{"formula": "RbZnAs", "sg": "No. 194", "xc": "r2SCANh", "calculated direct band gap [eV]": 1.202}
{"formula": "SrSi2", "sg": "No. 186", "xc": "r2SCAN+D3(BJ)", "remark": "doubtful: it includes the strain energy of another functional's geometry", "ΔEf [eV per atom]": -0.42, "measured": "SrSi2 (I41/amd): formation enthalpy = -120.9 kJ/mol (298 K, Knudsen effusion mass spectrometry and weight loss)"}
{"formula": "Sc2SSe2", "sg": "No. 166", "xc": "rVV10", "volume [Å3/atom]": 23.3}
{"formula": "CoP", "sg": "No. 62", "xc": "hybrid DFT (HSE06)", "electronic density of states near the Fermi level (within about 0.2 eV) [states/eV per atom]": 0.312}
{"formula": "InAlSe2Te", "sg": "No. 8", "case": "biaxially strained by -1.6% in the (001) plane", "xc": "r2SCAN+D3(BJ)", "longest Te–neighbour distance in the first coordination sphere [Å]": 2.874, "(001) out-of-plane strain [%]": 0.940}
{"formula": "AuZnIn2", "sg": "P63/mmc", "xc": "r2SCAN+SOC", "ΔEf [eV per atom]": -0.07}
{"formula": "Ga2Al4P3N3", "sg": "No. 156", "xc": "DFT-PBEsol", "stiffness matrix element C44 [GPa]": 49.11, "νH": 0.284, "Vickers hardness (empirical model) [GPa]": 8.993, "vL (polycrystal) [km/s]": 7.485, "vt (polycrystal) [km/s]": 4.112, "ΘD (elastic) [K]": 553.1}
{"formula": "Ba2AlSbO6", "sg": "Fm-3m", "xc": "DFT (r2SCAN)", "ΔEf [eV per atom]": -2.70}
{"formula": "Nb3AsP2", "sg": "No. 187", "xc": "PET-OMat-S (machine-learned potential)", "Hill-averaged shear modulus GH [GPa]": 110.0, "Hill Young's modulus EH [GPa]": 273.1, "stiffness matrix element C11 [GPa]": 254.9, "stiffness matrix element C12 [GPa]": 112.8, "stiffness matrix element C13 [GPa]": 122.2, "stiffness matrix element C33 [GPa]": 399.6}
{"formula": "CaPtGa6", "sg": "P4/mmm", "xc": "MACE-MPA-0 (machine-learned potential)", "ΔEf [eV per atom]": -0.47}
{"formula": "KF2H", "sg": "No. 194", "xc": "DFT-PBEsol", "ΔEf [eV per atom]": -2.33, "measured": "KF2H (I4/mcm): formation enthalpy = -219.98 kcal/mol, or -2.3848 eV/atom (298 K)"}
{"formula": "MnGa2S2O2", "sg": "C2", "xc": "PBEsol+DMFT", "remark": "not the ground state", "maximum dynamically screened moment of a d shell in the paramagnetic state [Bohr magnetons]": 4.829, "largest instantaneous d-shell magnetic moment [Bohr magnetons]": 4.847}
{"formula": "MgCd3O4", "sg": "No. 215", "case": "+0.75% strain applied along the [110] axis", "xc": "MACE-MPA-0+D3(BJ) (machine-learned potential)", "wavenumber of the lowest-lying optical phonon at the Brillouin zone centre (negative if imaginary) [1/cm]": 72.12}
{"formula": "CdInGaSe2Te2", "sg": "No. 5", "xc": "r2SCAN+D3(BJ)", "ΔEf [eV per atom]": -0.59}
{"formula": "Ag2FeInO4", "sg": "No. 12", "xc": "DFT (r2SCAN)", "vt (polycrystal) [km/s]": 2.196, "ΘD (elastic) [K]": 309.7}
{"formula": "VTaCB", "sg": "No. 187", "case": "in the VTaCN lattice", "xc": "DFT (r2SCAN)", "ρ0λ within the basal plane [10⁻¹⁶ Ω m²]": 19.42, "product of resistivity and electron mean free path along the c direction [10⁻¹⁶ Ω m²]": 9.846}
{"formula": "CsRb2LiF4", "sg": "Imm2", "xc": "hybrid DFT (HSE06)", "calculated energy band gap [eV]": 6.99}
{"formula": "AgIn", "sg": "Pmma", "xc": "DFT-PBEsol", "crystallographic density Dx [g/cm^3]": 9.368, "nearest-neighbor distance averaged over all atoms [Å]": 2.904, "a-axis length [Å]": 5.075, "lattice parameter b [Å]": 3.060, "c-axis length [Å]": 5.083, "average of the 12 shortest interatomic distances from the In site [Å]": 3.042}
{"formula": "SnGe5Si2", "sg": "No. 35", "case": "biaxially strained by +4.5% in the (001) plane", "xc": "HISS+SOC", "volume [Å3/atom]": 24.4}
{"formula": "K2NiF4-type Sr2TiO4", "case": "(110)-plane biaxial strain: +1.5%, cell clamped out of plane", "xc": "DFT (r2SCAN)", "wavenumber of the lowest-lying optical phonon at the Brillouin zone centre (negative if imaginary) [1/cm]": 104.2}
{"formula": "TiNb4CN4", "sg": "No. 156", "xc": "DFT-PBEsol", "wavenumber of the lowest-lying optical phonon at the Brillouin zone centre (negative if imaginary) [1/cm]": 96.17, "phonon-limited basal-plane resistivity at 300 K [μΩ cm]": 22.74, "c-axis electron-phonon resistivity at 300 K [μΩ cm]": 299.6, "λep": 0.345, "electron mean free path λ (300 K) [nm]": 5.424}
{"formula": "Li2HgSiS2Se2", "sg": "No. 5", "xc": "DD-RSH-CAM+SOC", "calculated direct band gap [eV]": 3.031}
{"formula": "AgBiO2", "sg": "No. 12", "xc": "DFT (r2SCAN)", "crystallographic density Dx [g/cm^3]": 7.845, "nearest-neighbor distance averaged over all atoms [Å]": 2.077, "a-axis length [Å]": 12.49, "lattice parameter b [Å]": 3.522, "c-axis length [Å]": 6.771, "conventional-cell β [degrees]": 97.27}
{"formula": "Pb4Sn2SeSTe4", "sg": "C2", "xc": "hybrid DFT (HSE06)", "volume [Å3/atom]": 31.8}